A substitutional lead impurity at the gallium site in AlCu<sub>2</sub>GaO<sub>4</sub> (P-3m1) (1 out of 4) was studied in DFT-PBEsol, where its calculated max. energy gap near E<sub>F</sub> equals 0.315 eV and its calculated E<sub>gap</sub> (HOMO-LUMO) equals 0.000 eV. Experimentally, undoped CuAl0.5Ga0.5O2 (alloy, R-3m) has a band gap of 2.84 eV (optical absorption).
A (11-20) film of Ga2AlP2Sb (about 8 Å thick (on the ordered crystal's own axes)) was studied in HSE06@PBE, where its calculated E<sub>g</sub> (direct) equals 1.856 eV.
GeMgO<sub>6</sub>Sn<sub>4</sub> (Pmm2) was studied in rVV10, where its volume per atom equals 18 Å3/atom.
Within DFT-r2SCAN, an isolated sheet of GeSb<sub>2</sub>Se<sub>4</sub> (R3m) (1 monolayer) (remark: doubtful: it includes the strain energy of another functional's geometry) is found to have a heat of formation of -0.2 eV atom⁻¹.
An isolated sheet of SSeTi (P3m1) (3 layers thick) was studied in PBE+D3(BJ) (remark: doubtful), where its electron work function equals 5.5 eV.
The (110) surface of CsCl-type RbBr (Pm-3m) (14.4 Å film) was studied in DFT (LDA), where its ionization potential equals 5.4 eV.
Within DFT-PBEsol, the (11-20) face of CNNbTi (R3m) (slab thickness = 6.1 Å) is found to have a N(E) within ~0.2 eV of E<sub>F</sub> of 0.447 states/eV per atom.
Cs$_2$TiBrICl$_4$(100) (I4mm, #107) (film thickness 7.4 Å) was studied in B3LYP, where its calculated E<sub>g</sub> equals 3.0 eV.
The (11-20) surface of CuPt-ordered InGaSb2 (R3m) (6.8 Å film) was studied in DFT (LDA), where its E<sub>vac</sub> − E<sub>CBM</sub> equals 4.5 eV.
Within BLYP+D3(BJ), the (010) surface of SiO2 (Cc) (8.8 Å film) is found to have a calculated E<sub>g</sub> of 1.7 eV. Experimentally, bulk SiO2 (phase not stated) has a band gap of 8.95 eV.
C<sub>2</sub>MoN<sub>4</sub>Ta<sub>4</sub>W (Cm) was studied in DFT (LDA) (remark: doubtful: it includes the strain energy of another functional's geometry), where its heat of formation equals -0.9 eV atom⁻¹.
Within DFT (LDA), the (0 1 0) face of AuCuTe (Cmcm) (slab thickness = 4.4 Å) (remark: doubtful: it includes the strain energy of another functional's geometry) is found to have a surface energy σ of 0.5 J/m2.
Within DFT-PBEsol, HfN<sub>3</sub>Ti<sub>2</sub> (I4/mmm) is found to have an a of 3.058 Å and a unit-cell edge length c of 12.98 Å.
Within DFT-PBE, the (10-10) face of MgO<sub>6</sub>Zn<sub>5</sub> (P31m) (slab thickness = 14.8 Å) is found to have a surface energy σ of 0.9 J/m2.
Within PET-MAD-S 1.6 (machine-learned potential), Si<sub>8</sub>Ta<sub>2</sub>TiV (Cm) is found to have a heat of formation of -0.4 eV atom⁻¹.
Within PBE+D3(BJ), the (1 0 0) face of beta-NaFeO2-type GaLiS<sub>2</sub> (slab thickness = 9.8 Å) is found to have an ionization potential of 6.1 eV.
The (110) surface of TiFe (Pm-3m) (4.1 Å film) was studied in WC, where its calculated E<sub>g</sub> equals 0.0 eV. As measured, bulk TiFe (CsCl type, Pm-3m) has a band gap of 0 eV (a metal, no gap).
The (100) surface of HfGeO4 (Cmmm) (9.8 Å film) was studied in optB86b-vdW, where its E<sub>vac</sub> − E<sub>CBM</sub> equals 7.3 eV.
Within DFT-PBEsol, the (0 0 1) face of trirutile MgO<sub>6</sub>Ta<sub>2</sub> (slab thickness = 13.8 Å) is found to have a surface energy σ of 2.3 J/m2.
Within PET-OMat-S (machine-learned potential), a neutral bismuth vacancy in a sheet of Bi<sub>2</sub>Sb<sub>2</sub>SeTe<sub>5</sub> (20-atom supercell, referenced to the pure elements) is found to have a formation enthalpy of 1.7 eV.
Within DFT (LDA), a neutral tellurium antisite on the bismuth site (next to 1 Se and 5 Te) in BiSbSeTe<sub>2</sub> (P1) (30-atom supercell, referenced to the pure elements) (remark: doubtful: it includes the strain energy of another functional's geometry) is found to have a formation enthalpy of 1.0 eV.
Within DFT-PBE, Al<sub>4</sub>Ga<sub>4</sub>GeO<sub>20</sub>Si<sub>3</sub> (P1) is found to have a volume per atom of 12 Å3/atom.
A substitutional germanium impurity at the phosphorus site (site 1 of 2) in BaCd<sub>4</sub>P<sub>4</sub>Sr (P-1) (1 out of 12) was studied in r2SCAN+D3(BJ)-ATM (remark: doubtful), where its total magnetization of the cell equals 0.166 Bohr magnetons and its maximum local spin moment equals 0.036 Bohr magnetons.
Within EAM (force field), the (11-20) surface of WCo (P-6m2) (6.7 Å film) is found to have a surface energy σ of 2.5 J/m2.